Calculated properties

compound & space group & system & theory & atomic volume [Å^3/atom] & measured \\
\hline
CdO & Fm-3m & +1.6% biaxial strain in the (001) plane & DFT-LDA & 12.8 & unstrained CdO (Fm-3m): volume = 12.94 Å³/atom (diffraction) \\
spinel ZnGa2O4 & Fd-3m & - & HSE06 hybrid DFT & 10.4 & - \\